Computed values

monoclinic mercury indium selenide HgIn2Se4 in C2, No. 5
functional: DFT (PBEsol)
direction-averaged hole mass m_h (harmonic mean): 0.153 m_e

chlorargyrite (AgCl)
functional: DFT (PBEsol)
average ε_∞: 5.470
orientationally averaged refractive index in the long-wavelength limit: 2.339
optical anisotropy Δn (n_e − n_o): 0.000
lab value: electronic permittivity 3.92 (298 K), refractive index 2.071 (at 589.3 nm)

orthorhombic ordered Cd0.8Hg0.2Te in Imm2, No. 44
functional: DFT (PBE)
lowest Γ-point phonon frequency excluding acoustic modes (imaginary reported as negative): 22.02 cm⁻¹

monoclinic ordered Ga0.6Al0.4As0.4Sb0.6 in Cm, No. 8, neutral Sb_Al (next to 4 Sb), 30-atom cell, chemical potentials of the pure elements
functional: PET-OMat-S (machine-learned potential)
energy of formation: 1.7 eV